{"formula": "B31 nickel monosilicide", "case": "(100) surface, 5.1 Å film", "xc": "WC", "density of states within about 0.2 eV of the Fermi level [states/eV per atom]": 0.735}
{"formula": "NbSiC2", "sg": "P63mc", "case": "Nb-site Ta (Ta_Nb), 1 in 8", "xc": "PET-MAD-S 1.6 (machine-learned potential)", "substitution energy [eV]": -0.14}
{"formula": "TiAl2", "sg": "Cmcm", "xc": "DFT-LDA", "remark": "doubtful: it includes the strain energy of another functional's geometry", "formation energy [eV/atom]": -0.36}
{"formula": "Si3C", "sg": "P3m1", "case": "(11-20) surface, 10.1 Å film", "xc": "DFT-LDA", "work function [eV]": 4.76}
{"formula": "ZrTaMo", "sg": "Cmmm", "case": "(010) surface, 20.8 Å film", "xc": "WC", "density of states within about 0.2 eV of the Fermi level [states/eV per atom]": 1.266}
{"formula": "LiCaMg2", "sg": "P4/mmm", "xc": "GGA-PBEsol", "bulk modulus [GPa]": 27}
{"formula": "TiVN2", "sg": "P4/mmm", "xc": "GGA-PBEsol", "density of states within about 0.2 eV of the Fermi level [states/eV per atom]": 0.629, "mean Fermi velocity [10⁵ m/s]": 5.179}
{"formula": "Li4Ag2InBi", "sg": "R3m", "case": "(11-20) surface, 11.6 Å film", "xc": "GGA-PBEsol", "density of states within about 0.2 eV of the Fermi level [states/eV per atom]": 0.290}
{"formula": "rutile-type molybdenum dioxide", "case": "(001) surface, 4.0 Å film", "xc": "revPBE", "work function [eV]": 3.11, "observed": "MoO2 (monoclinic distorted rutile, P21/c): work function 5.15 eV (VLEED)"}
{"formula": "Ga2Al3As5", "case": "(100) film, about 8 Å thick ({110} on the underlying cubic axes), with Sb for the outermost As", "xc": "PBE0@PBE", "calculated smallest direct gap [eV]": 1.794}
{"formula": "HfNb3N4", "sg": "Imm2", "xc": "r²SCAN", "density of states within about 0.2 eV of the Fermi level [states/eV per atom]": 0.339}
{"formula": "Sb4SSe3Te2", "sg": "Cm", "xc": "r²SCAN+rVV10", "hole mass (harmonic mean over directions) [m_e]": 0.546}
{"formula": "Ga4SbAs2P", "sg": "P-42m", "xc": "PET-OMat-S (machine-learned potential)", "volume [Å³/atom]": 24.6}
{"formula": "Mg6ZnO7", "sg": "C2/m", "case": "neutral Mg vacancy (V_Mg) (site 3 of 3), 42-atom cell", "xc": "r²SCAN", "net spin moment of the cell [μB]": 2, "largest spin moment on one atom [μB]": 0.296}
{"formula": "La3ScGe3", "sg": "P-6m2", "xc": "GGA-PBE", "remark": "without LO-TO splitting", "highest zone-center phonon frequency [cm-1]": 242}
{"formula": "Mg5ZnO6", "sg": "C2/m", "xc": "SevenNet-0+D3(BJ) (machine-learned potential)", "volume [Å³/atom]": 9.4}